Compound; Symmetry; Case; Functional; Remark; ΔEf [eV/atom]; experiment
BaLa2HfO6; R32, #155; -; PBEsol; -; -3.10; -
Ge2S3Se; P3m1; -; LDA; doubtful: it includes the strain energy of another functional's geometry; -0.28; -
Sr2HfSnO6; P4/mmm, #123; -; LDA; -; -3.20; -
Pb2SSe; Pmm2; -; PBEsol; -; -0.53; -
Y3AlO6; Cm, #8; -; PBEsol; -; -3.40; -
TiTaVN3; Imm2, #44; -; PBEsol; -; -1.43; -
BaCoCO2; P4/mmm, #123; -; PBE; -; -0.55; -
MoPt2Si3; Pmc21, #26; -; PET-OMAD-S (machine-learned potential); -; -0.70; -
TiCu; R-3m, #166; -; r2SCAN; doubtful: it includes the strain energy of another functional's geometry; 0.16; TiCu (P4/nmm): formation enthalpy = -19.2 kJ/mol (powder, high-temperature calorimetry)
RhRu2Ag; P3m1; -; AM05; -; 0.17; -
Sr2AlTaO6; P4/mmm; -; PBE; -; -3.22; -
Sr6SnGeO2; Pmma, #51; Pmma ordered phase, 33% dissimilar pairs; optB88-vdW; doubtful: it includes the strain energy of another functional's geometry; -1.81; -
Sb2STe2; R3m; -; PBE+D3; -; -0.15; -
NaRbAu2; Fm-3m, #225; -; PBE; -; -0.17; -
germanium telluride; P63/mmc, #194; -; PBE; -; -0.02; GeTe (R3m): formation enthalpy = -33.4 kJ/mol, or -0.173 eV/atom (298 K)
CsZnVF6; Imma; -; PBE+U; -; -3.05; -